Calculated properties

We ran MACE-MPA-0+D3(BJ) (machine-learned potential) on ordered Sn₀.₅Ge₀.₅O₂ (space group Pmn2₁, orthorhombic) ([100] axis strained uniaxially by +1.5%) and found that its volume per atom is 11.0 Å^3/atom. When Sr₂Sc₂CoO₆ (strontium scandium cobalt oxide) (space group Cmce, orthorhombic) is calculated with PBE+U, the magnetic moment is 0.25 μ_B/atom. We ran MEAM (force field) on the Ni-Cu compound NiCu₂ (space group I4/mmm, tetragonal) (-0.8% equibiaxial strain in (001)) and found that its energy relative to the unstrained structure is 0.748 meV per atom and its half-trace of the in-plane stress tensor (compression negative) is -1.349 GPa. When C1 Si3 (space group P3m1, trigonal) (+1.2% equibiaxial strain in (0001)) is calculated with MACE-MPA-0 (machine-learned potential), the volume per atom is 14.8 Å^3/atom. We ran AM05 on the Mn-Co-Ni compound Mn₂CoNi (space group Pmmm, orthorhombic) (+1% equibiaxial strain in (001)) and found that its magnetic moment is 0.00 μ_B/atom. We ran PBEsol on the Pd-Pt compound PdPt₂ (space group P6₃/mmc, hexagonal) and found that its density is 18.17 g cm⁻³, its average nearest-neighbor distance is 2.595 angstrom, its length of lattice vector a is 4.450 angstrom, its lattice parameter c is 5.293 angstrom and its mean first-shell distance ⟨R⟩ for the Pt site is 2.812 angstrom. When Ti₅TaC₆ (titanium tantalum carbide) (space group C2/m, monoclinic) is calculated with PET-OMat-S (machine-learned potential), the formation enthalpy is -0.88 eV per atom. We ran MACE-MPA-0 (machine-learned potential) on CaPbSn₂O₆ (calcium lead tin oxide) (space group P4/mmm, tetragonal) and found that its C44 is 71.86 GPa, its Poisson's ratio (Voigt–Reuss–Hill average) is 0.270, its polycrystalline P-wave velocity is 6.030 km/s, its isotropic aggregate V_S is 3.387 km/s and its Debye temperature derived from elastic moduli is 469.4 K. We ran r2SCAN on Cr (space group Im-3m) and found that its density of states within about 0.2 eV of the Fermi energy is 0.609 states/eV per atom, its Fermi velocity averaged over the Fermi surface is 5.676 10⁵ m/s, its direction-averaged Drude plasma frequency is 7.236 eV and its direction-averaged ρλ is 6.047 10⁻¹⁶ Ω m². We ran PBE on Au₄InGe (gold indium germanide) (space group P6̄m2, hexagonal) (fixed Li₄InGe cell) and found that its average nearest-neighbor distance is 2.708 angstrom and its mean first-shell distance ⟨R⟩ for the Au site is 2.873 angstrom. We ran HSE03 on Ga2B3N4As (space group Imm2) and found that its calculated minimum direct band gap is 1.210 eV. When the Zr-Co compound ZrCo₂ (space group Fd3̄m, cubic) is calculated with LDA, the density of states within about 0.2 eV of the Fermi energy is 1.229 states/eV per atom. When a two-dimensional (2D) nanosheet of CdNiTiTe₄ (cadmium nickel titanium telluride) is calculated with PBE, the density of states within about 0.2 eV of the Fermi energy is 0.810 states/eV per atom, the spin polarization around the Fermi energy is -2.83 % and the highest spin magnetic moment among all atomic sites is 0.130 μB. We ran PBE on ordered Al₀.₅Ga₀.₅N (space group P3m1, trigonal) (ε = -1.5% along [11̄00], all other strain components zero) and found that its lowest optical phonon frequency at Γ (imaginary shown as negative) is 179.5 cm-1, its mean high-frequency relative permittivity is 5.143 and its mean long-wavelength refractive index is 2.268. In experiments on Al0.5Ga0.5N (alloy, P63mc), the electronic permittivity is 4.4 (film, in the basal plane, infrared ellipsometry). We ran PET-MAD-S 1.6 (machine-learned potential) on matlockite-type BaFBr (space group P4/nmm) and found that its formation enthalpy is -3.53 eV per atom. When W4NbC5 (space group I4/mmm) is calculated with LDA (remark: doubtful: it includes the strain energy of another functional's geometry), the formation enthalpy is 0.05 eV per atom.